1. orthorhombic CsFeCrF6 in Imma, #74: DFT-r2SCAN magnetic moment per atom 0.0 μ_B/atom
2. KCr4Sb12 in Im-3: DFT-PBE magnetic moment per atom 0.6 μ_B/atom
3. tetragonal CoFe3 in P4/mmm, #123: revPBE magnetic moment per atom 2.3 μ_B/atom; vs experimental value: Fe0.75Co0.25 (alloy, Im-3m): saturation moment per atom 2.45 μB (magnetization)
4. Bi2MnFeO6 in R3: LAK magnetic moment per atom 0.8 μ_B/atom